Ba3Zn3(TeO6)(PO4)2 (space group P321), electrons by r2SCAN with spin–orbit coupling -> Seebeck coefficient at 900 K and a carrier concentration of 1e+18 cm⁻³ -555 μV K⁻¹, Seebeck coefficient at 900 K and a carrier concentration of 1e+19 cm⁻³ -358 μV K⁻¹, Seebeck coefficient at 900 K and a carrier concentration of 1e+20 cm⁻³ -172 μV K⁻¹, Seebeck coefficient at 900 K and a carrier concentration of 1e+21 cm⁻³ -35 μV K⁻¹
Ca2Pd2In (space group C2/c) by r2SCAN -> F_vib including zero-point energy at 50 K 23 meV per atom, F_vib including zero-point energy at 100 K 17 meV per atom, F_vib including zero-point energy at 200 K -7 meV per atom, F_vib including zero-point energy at 298 K -43 meV per atom, F_vib including zero-point energy at 600 K -197 meV per atom, F_vib including zero-point energy at 1000 K -462 meV per atom
ZnInGaTeSe3 (space group P1) by r2SCAN+rVV10 -> Zn phonon band center 142 1/cm, In phonon band center 124 1/cm, Ga phonon band center 173 1/cm, Te phonon band center 113 1/cm, Se phonon band center 148 1/cm
orpiment (As2S3) (space group P2_1/c) by r2SCAN and r2SCAN+rVV10 -> high-frequency dielectric constant 6.90, ionic permittivity 2.53, refractive index n 2.63, double refraction 0.619, below-gap reflectance 0.201, αe 18.7 Å³ per formula unit; vs lab value: electronic permittivity = 7.5, refractive index = 2.81 (at 671 nm, middle principal value, principal index alpha in lithium light), size of the birefringence = 0.62 (orpiment, at 589 nm)
Ca2Ge7O16 (space group P-4b2), calculated at 600 K by r2SCAN -> lattice contribution to the thermal conductivity along a within one grain of size 100 nm 1.2 W/(m·K), lattice thermal conductivity κL of an individual 100 nm crystallite along the b axis 1.2 W/(m·K), lattice contribution to the thermal conductivity along c within one grain of size 100 nm 2.3 W/(m·K)
Zn4B6O12Te (space group I-43m), electrons in the conduction band by r2SCAN with spin–orbit coupling -> Seebeck coefficient at 300 K and a carrier concentration of 1e+18 cm⁻³ -387 μV K⁻¹, Seebeck coefficient at 300 K and a carrier concentration of 1e+19 cm⁻³ -198 μV K⁻¹, Seebeck coefficient at 300 K and a carrier concentration of 1e+20 cm⁻³ -61 μV K⁻¹
BaSiF6 (space group R-3m), holes by r2SCAN with spin–orbit coupling -> Seebeck coefficient at 300 K and a carrier concentration of 1e+18 cm⁻³ 662 μV K⁻¹, Seebeck coefficient at 300 K and a carrier concentration of 1e+19 cm⁻³ 464 μV K⁻¹, Seebeck coefficient at 300 K and a carrier concentration of 1e+20 cm⁻³ 270 μV K⁻¹, Seebeck coefficient at 300 K and a carrier concentration of 1e+21 cm⁻³ 102 μV K⁻¹
Ba6Ni5O15 (space group R32) by r2SCAN+U -> constant-volume specific heat capacity at 298 K 0.379 J/g·K
Zn2ScSbO6 (space group R3), calculated at 600 K by r2SCAN -> cubic anharmonicity of the forces at classical thermal amplitudes as a percentage of the harmonic term 22, percentage contribution of four-phonon processes to the scattering of heat-carrying phonons 27, wave-like tunneling share of κL in percent 30
Ba2SrCaTe4 (space group P2/m), calculated at 300 K by r2SCAN+rVV10 -> phonon thermal conductivity along the a axis 4.3 W/(m·K), lattice thermal conductivity along the b axis 4.6 W/(m·K), κph ∥ c 4.6 W/(m·K)
Zr3SnO8 (space group P-43m), holes by r2SCAN with spin–orbit coupling -> Seebeck coefficient at 600 K and a carrier concentration of 1e+18 cm⁻³ 883 μV K⁻¹, Seebeck coefficient at 600 K and a carrier concentration of 1e+19 cm⁻³ 685 μV K⁻¹, Seebeck coefficient at 600 K and a carrier concentration of 1e+20 cm⁻³ 486 μV K⁻¹, Seebeck coefficient at 600 K and a carrier concentration of 1e+21 cm⁻³ 287 μV K⁻¹
Y2VO4(PO4) (space group I-4m2) by r2SCAN (remark: signs depend on the cell's orientation) -> electronic part of the linear electro-optic coefficient r13 -0.41 pm/V, electronic part of the linear electro-optic coefficient r51 -0.34 pm/V